At the HSE06 hybrid DFT level, CdGa4P4S (R3m) shows a calculated electronic band gap of 2.36 eV.

At the GW (G0W0 from r2SCAN) level, AlN (F-43m) shows a calculated electronic band gap of 5.35 eV. When it is measured, the band gap is 5.34 eV (zinc blende, indirect).

According to HSE06 hybrid DFT, AlCrCl6 (C2) has a calculated electronic band gap of 4.05 eV.

At the HSE06 hybrid DFT level, In2GeSe (I-42d) shows a calculated electronic band gap of 0.42 eV.

According to HSE06 hybrid DFT, α-LiGaO2 (R-3m) has a calculated electronic band gap of 5.92 eV. Experimentally, LiGaO2 (Pna21) has a band gap of 5.2 eV.

At the HSE06 hybrid DFT level, Sm2PdO4 (P21/c) (remark: 4f levels left out) shows a calculated electronic band gap of 1.66 eV.

At the HSE06 hybrid DFT level, AgZnInTe3 (Cm) shows a calculated electronic band gap of 0.97 eV.

According to r2SCAN+rVV10, SiP (P63/mmc) has a calculated electronic band gap of 0.52 eV. Experimentally, SiP (Cmc21) has a band gap of 1.71 eV.